Calculated properties

compound & space group & system & method & remark & calculated band gap [eV] & experiment \\
\hline
PbGe$_2$I$_6$ & R$\bar{3}$ & - & r2SCAN+rVV10 & - & 2.28 & - \\
CaAl$_2$O$_4$ & P2$_1$/c & - & an optimally tuned hybrid & - & 8.09 & - \\
Zn$_7$Pt(O$_2$)$_8$ & R$\bar{3}$ & - & r2SCANh & - & 2.62 & - \\
LiNiCoS$_4$ & Imma & without spin polarization & r2SCAN & - & 0.13 & - \\
BiSnTe$_3$ & P$\bar{3}$1m & - & HSE06 & - & 0.46 & - \\
chalcopyrite AgGaTe$_2$ & - & - & DD-RSH-CAM with spin-orbit coupling & - & 1.31 & band gap 1.32 eV (chalcopyrite, 298 K, direct) \\
calcite-type ScBO$_3$ & - & - & r2SCAN+rVV10 & - & 4.84 & - \\
ScTi2TaRu4 & P4/mmm & - & r2SCAN & - & 0.00 & - \\
Hf8Zr2NiSb5 & I422 & - & r2SCAN & - & 0.00 & - \\
zinc-blende CdS & F$\bar{4}$3m & - & HSE06 & - & 2.10 & band gap 2.4 eV (sphalerite) \\
KBiW$_2$O$_8$ & C2/c & - & DD-r2SCANH with spin-orbit coupling & - & 4.22 & - \\
AgIn$_2$AlAs$_2$Te$_2$ & P$\bar{4}$m2 & - & r2SCAN+rVV10 & - & 0.43 & - \\
Bi$_5$CuS$_8$ & C2/m & - & HSE06 & - & 0.49 & - \\
Sr2SeS & R-3m & - & DD-r2SCANH with spin-orbit coupling & - & 3.87 & - \\
C3H3O3N7 & P-1 & - & HSE06 & - & 4.25 & - \\
Gd$_3$Sc$_5$O$_{12}$ & Ia$\bar{3}$d & - & r2SCAN & - & 4.39 & - \\
SmIr$_3$B$_2$ & P6/mmm & - & r2SCAN & 4f levels left out & 0.00 & - \\
Ba$_3$Ho$_4$O$_9$ & R32 & - & HSE06 & 4f levels left out & 4.77 & - \\
alpha-GaGeTe & - & - & HSE06 & - & 0.96 & - \\
Sn$_{15}$GeO$_{32}$ & Fmmm & - & r2SCANh & - & 2.78 & - \\
CsYCdSe$_3$ & Cmcm & - & HSE06+D3 & - & 3.08 & optical gap 2.54 eV (for light along the 11.1 Å axis, at an unstated temperature, by optical absorption, on a single crystal) \\
Sc$_2$GaC & P6$_3$/mmc & - & r2SCAN & - & 0.00 & - \\
Sr$_4$In$_6$O$_{13}$ & Iba2 & - & HSE06 & - & 1.85 & - \\
RuTa$_3$S$_8$ & Imm2 & - & HSE06 & - & 0.00 & - \\